First-principles data

According to HSE06 hybrid DFT, Hf$_2$Zr$_4$TiVN$_4$ (Imm2) has a volume of 14.6 Å³ per atom.
According to HSE06 hybrid DFT, WSnO$_4$ (Cmmm) has a volume of 11.7 Å³ per atom. In experiments on WSnO4 (Pnna), the volume is 13.65 Å³/atom (diffraction).
According to DFT (PBEsol), Zr$_2$CrZn$_3$ (R$\bar{3}$m) has a volume of 15.9 Å³ per atom.
At the PET-MAD-S 1.6 (machine-learned potential) level, rock-salt scandium nitride (Fm$\bar{3}$m) (+1.5% axial strain in the [111] direction) shows a volume of 11.3 Å³ per atom. Measurements on unstrained ScN (Fm-3m) find a volume of 11.46 Å³/atom (diffraction).
At the PET-MAD-S 1.6 (machine-learned potential) level, CaHfF6 (C2/m) shows a volume of 19.2 Å³ per atom.
At the r2SCAN meta-GGA level, RbSr$_2$TaO$_5$ (Immm) shows a volume of 16.2 Å³ per atom.
According to bond-order (force field), cadmium telluride has a volume of 34.1 Å³ per atom. Experimentally, it has a volume of 34.01 Å³/atom (diffraction).
According to PET-OMAD-S (machine-learned potential), Ti$_2$Rh (I4/mmm) ((001)-plane biaxial strain: -3.6%) has a volume of 14.5 Å³ per atom.